Computed values

Compound; Space group; System; experimental value; Functional; Remark; V/N [Å³ per atom]
Na2HfTeO6; R-3, no. 148; -; -; DFT-HSE06; -; 11.9
KRbAg2O4; Amm2; at 10 GPa; -; CHGNet 0.3.0 (machine-learned potential); -; 15.1
Na3HF2; P-3m1, no. 164; -; -; PET-MAD-S 1.6 (machine-learned potential); -; 12.5
Sr2SnSiGe; Pm, no. 6; -; -; DFT-r2SCAN; -; 27.7
Cu2CdGeSe3Te; Cm, no. 8; -1% strain applied along the [010] axis; -; DFT-PBEsol; -; 23.8
Au2Ga2Se3S; Pm; -; -; HSE06+D3; -; 25.1
Cd2Mg3ZnS6 (cadmium magnesium zinc sulfide); Cm, no. 8; -; -; r2SCAN+D4; -; 22.8
MgCd2S2Se; Imm2; at 3 GPa; -; r2SCAN-L; -; 24.4
intermetallic HfPd2; I4/mmm, no. 139; -; -; DFT-HSE06; -; 16.9
cubic CsCdCl3; Pm-3m; +1.5% biaxial strain in the (001) plane; unstrained CsCdCl3 (Pm-3m): volume 28.12 Å³/atom (diffraction); BLYP; -; 32.7
ordered Sc0.2In0.4Ga0.4N; R3m, no. 160; -; -; DFT-PBEsol; -; 13.6
intermetallic WRuPtPd; Pmmm, no. 47; -; -; DFT-PBEsol; -; 14.5
Lu3ScB8 (lutetium scandium boride); P6/mmm, no. 191; -; -; rev-vdW-DF2; -; 10.8
intermetallic YNi; P21/m, no. 11; -; YNi (Pnma): volume 20.34 Å³/atom (diffraction); HSEsol; doubtful: it relaxed to a cell whose proportions differ from the given one's by over 8%; 19.3
Fr2WOCl5; I4mm, no. 107; at 4 GPa; -; DFT-PBEsol; -; 24.8
BaSrBiTaO6; R3, no. 146; -; -; DFT-PBEsol; -; 15.2